At the GGA-PBE level, ordered ZnS$_{0.5}$Se$_{0.5}$ (No. 115) shows a volume per atom of 21.8 Å^3/atom. According to GGA-PBE, NaCrF$_3$ (No. 63) has a volume per atom of 12.7 Å^3/atom. At the GGA-PBEsol level, ordered PbS$_{0.5}$Se$_{0.5}$ (No. 166) shows a volume per atom of 27.0 Å^3/atom. Experiment gives unstrained Ta (Im-3m) a volume of 18.06 Å³/atom (diffraction). At the r²SCAN level, body-centered cubic Ta (+4.5% biaxial strain in the (110) plane) shows a volume per atom of 18.8 Å^3/atom. Experiment gives CuScO2 (P63/mmc) at ambient pressure a volume of 12.79 Å³/atom (250 K, diffraction). According to GGA-PBE, CuScO$_2$ (No. 156) (at 4 GPa) has a volume per atom of 12.1 Å^3/atom. According to LDA, TaNbCN (P4/mmm) has a volume per atom of 10.6 Å^3/atom. According to GFN1-xTB (tight binding), AlB3N4 (Pmm2) (remark: doubtful: it relaxed to a cell whose proportions differ from the given one's by over 8%) has a volume per atom of 11.5 Å^3/atom. According to WC, TaMnCoAl (F-43m) has a volume per atom of 12.8 Å^3/atom. As measured, TlCl (Pm-3m) has a volume of 29.68 Å³/atom (diffraction). At the PET-OMAD-S (machine-learned potential) level, TlCl (Fm-3m) shows a volume per atom of 31.7 Å^3/atom. At the GGA-PBE level, ordered Hf$_{0.5}$Zr$_{0.5}$C (No. 166) (+1% biaxial strain in the (0001) plane) shows a volume per atom of 12.8 Å^3/atom. According to GGA-PBE, TaWC$_2$ (No. 74) has a volume per atom of 10.9 Å^3/atom. At the GGA-PBEsol level, Na3Bi2 (C2/c) (+1.2% uniaxial strain along [100]) shows a volume per atom of 30.0 Å^3/atom. At the GGA-PBE level, Ge$_5$Si (No. 156) (at 1 GPa) shows a volume per atom of 23.1 Å^3/atom. At the GGA-PBE level, Os$_2$CdZn$_4$Ga (No. 166) (at 4 GPa) shows a volume per atom of 14.6 Å^3/atom. Experimentally, OsS2 (Pa-3) has a volume of 14.79 Å³/atom (diffraction). According to GGA-PBE, pyrite-type OsS$_2$ has a volume per atom of 15.1 Å^3/atom. At the GGA-PBEsol level, Li$_2$ZrWO$_6$ (No. 146) shows a volume per atom of 10.6 Å^3/atom. According to GFN1-xTB (tight binding), CoNi$_4$Si$_{10}$ (No. 139) (+2% biaxial strain in the (001) plane) has a volume per atom of 14.7 Å^3/atom. When unstrained SrTiO3 (Pm-3m) is measured, the volume is 11.85 Å³/atom (diffraction). At the GGA-PBEsol level, SrTiO3 (Amm2) (-1% biaxial strain in the (010) plane) (remark: doubtful) shows a volume per atom of 11.7 Å^3/atom. According to GGA-PBE, PbSnS$_2$ (No. 8) (-4.5% biaxial strain in the (010) plane) has a volume per atom of 24.9 Å^3/atom. According to PET-OMat-S (machine-learned potential), Sn$_3$N$_2$P$_2$ (No. 11) has a volume per atom of 22.3 Å^3/atom. According to WC, AuLi$_2$AsS$_4$ (No. 111) has a volume per atom of 20.9 Å^3/atom. According to GGA-PBEsol, CaMg4Y (P-6m2) has a volume per atom of 26.3 Å^3/atom. At the GGA-PBEsol level, Ta$_3$Ni$_3$Ge$_2$Si (No. 174) shows a volume per atom of 13.7 Å^3/atom. According to PET-OMAD-S (machine-learned potential), ordered Mg$_{0.5}$Zn$_{0.5}$Se (No. 160) (at 1.5 GPa) has a volume per atom of 23.6 Å^3/atom.